Simulation summary

compound  space group  case  lab value  method  remark  result
monoclinic Zr6Al2GaC3  C2/m  -2% biaxial strain in the (001) plane  -  DFT (r2SCAN)  -  V/N 17 Å³ per atom
monoclinic Be2Ge2P3Bi  C2  -  -  PET-OMat-S (machine-learned potential)  -  minimum optical phonon frequency ω_min at the Γ point (imaginary modes negative) 90.96 cm⁻¹
orthorhombic LaPd4Zn  Cmmm  -1.5% biaxial strain in the (100) plane  -  DFT (r2SCAN)  -  cell length a 5.641 angstrom; unit cell dimension b 8.615 angstrom; c lattice constant 4.399 angstrom; density 9.787 g/cm3; mean NN distance 2.641 angstrom; shortest bond length from Zn to its first coordination sphere 2.574 angstrom
rhombohedral Hf2ZnN  R-3m  -2.4% biaxial strain in the (0001) plane  -  optB86b-vdW  -  density of states N(E) averaged over approximately EF ± 0.2 eV 0.452 states/eV per atom; ⟨vF⟩ 4.358 10⁵ m/s; strain energy 16.13 meV atom⁻¹; average of the two in-plane principal stresses (tension taken as positive) -7.067 GPa
monoclinic YScCu2Te4  P2/m  -  -  RS-DDH+SOC  -  calculated bandgap energy 0.4 eV
tetragonal Mg3Y2Zr  P4/mmm  -  -  PET-OMAD-S (machine-learned potential)  without LO-TO splitting  highest Γ-point phonon frequency 239 cm⁻¹
Sb2Se2ICl  C2/m  -  -  vdW-DF-cx  -  CBM effective mass 0.26 mₑ
Sr4H3F5  P-43m  -  -  DFT-PBEsol  -  formation energy per atom -2.7 eV atom⁻¹
trigonal ordered Hf0.75Ti0.25Se1.25Te0.75  P3m1  at 8 GPa  -  rVV10  -  V/N 23 Å³ per atom
PdIr7Si4  I-42m  -  -  PET-OMat-S (machine-learned potential)  -  B0 238 GPa
tetragonal BaAgSn3  I4mm  on the lattice of BaCuSn3  -  PET-OMat-S (machine-learned potential)  without LO-TO splitting  highest Γ-point phonon frequency 183 cm⁻¹
cubic V7Ge  Pm-3  -  -  DFT (r2SCAN)  without LO-TO splitting  highest Γ-point phonon frequency 327 cm⁻¹
HfSiO4  I41/amd  -  HfSiO4 (amorphous): band gap 6.0 eV  DFT (LDA)  -  calculated bandgap energy 5.3 eV
monoclinic ordered Si0.1Ge0.9  Cm  -  -  DFT (r2SCAN)  -  minimum optical phonon frequency ω_min at the Γ point (imaginary modes negative) 76.81 cm⁻¹
trigonal InAl2As2Bi  P3m1  -  -  PBEsol+D3(BJ)  without LO-TO splitting  highest Γ-point phonon frequency 364 cm⁻¹
FeSi-type RuSi  -  -1% biaxial strain in the (111) plane  -  DFT (r2SCAN)  -  strain energy 4.058 meV atom⁻¹; average of the two in-plane principal stresses (tension taken as positive) -4.865 GPa
rhombohedral ordered Ga0.75Al0.25N  R3m  -1.6% uniaxial strain along [11-20]  Ga0.75Al0.25N (alloy, P63mc): band gap 3.95 eV (film, 106 nm, 300 K, spectroscopic ellipsometry)  DFT (LDA)  -  calculated direct band gap 2.162 eV
Hf3C2N  P-3m1  +3.6% shear strain between [0001] and [1-100]  -  DFT (r2SCAN)  without LO-TO splitting  highest Γ-point phonon frequency 671 cm⁻¹
tetragonal Ba2CaScSb2  P-4m2  -  -  vdW-DF3-opt1  -  ΔH_mix relative to BaCaSb (P4/nmm) and BaScSb (P4/nmm) 46.87 meV atom⁻¹
Al2CO  P-4m2  -  -  DFT (r2SCAN)  without LO-TO splitting  highest Γ-point phonon frequency 817 cm⁻¹
Mg3BiI3  Pm  -  -  DFT-PBEsol  -  mean bond length between the Mg site and its 4 nearest neighbours 2.826 angstrom
tetragonal VWGe2Si2  P4mm  -  -  DFT (r2SCAN)  -  density 8.697 g/cm3; mean NN distance 2.568 angstrom; cell length a 3.226 angstrom; c lattice constant 8.001 angstrom; mean bond length between the V site and its 10 nearest neighbours 2.617 angstrom
Rh3PtGa2  P2/m  +2% biaxial strain in the (001) plane  -  HISS  -  V/N 14 Å³ per atom
monoclinic SrGa4O7  C2/c  +1.5% uniaxial strain along [010]  -  SCAN0  -  calculated direct band gap 5.297 eV
orthorhombic ordered In0.4Ga0.4Al0.2Sb  Imm2  -  -  DFT-PBEsol  -  formation energy per atom -0.1 eV atom⁻¹
orthorhombic Ga4Al2Sb5As  C222  -  -  HISS  -  calculated bandgap energy 0.0 eV
triclinic ordered Na0.5Li0.5HSe  P1  -  -  DFT-PBEsol  -  highest zone-center phonon frequency of the computed cell 2265 cm⁻¹; ΔH_mix relative to LiHSe (Cc) and NaHSe (Cc) -1.947 meV atom⁻¹
tetragonal V3O4  I4/mmm  -  -  rVV10  doubtful  density of states N(E) averaged over approximately EF ± 0.2 eV 0.875 states/eV per atom; spin polarization near EF 29.34 %; highest spin moment of any atom 1.534 Bohr magnetons
tetragonal LaCuZnGe2  I-4m2  -  -  DFT-PBEsol  -  density of states N(E) averaged over approximately EF ± 0.2 eV 0.427 states/eV per atom; polarization-averaged intraband plasma energy 3.995 eV; Drude ħω_p (ab-plane component) 3.763 eV; unscreened plasma frequency along c 4.424 eV; bulk resistivity × MFP, directional mean 17.57 10⁻¹⁶ Ω m²; resistivity–mean free path product in the basal plane 19.64 10⁻¹⁶ Ω m²
rhombohedral SrSn2N2  R-3m  -  -  optB86b-vdW  -  CBM effective mass 0.15 mₑ
tetragonal ordered CaIn0.5Ga0.5N  P4mm  at 6 GPa  -  hybrid DFT (HSE06)  -  minimum optical phonon frequency ω_min at the Γ point (imaginary modes negative) 115.6 cm⁻¹
orthorhombic Ta2WAl9  Fmmm  -  -  MACE-MPA-0 (machine-learned potential)  without LO-TO splitting  highest Γ-point phonon frequency 384 cm⁻¹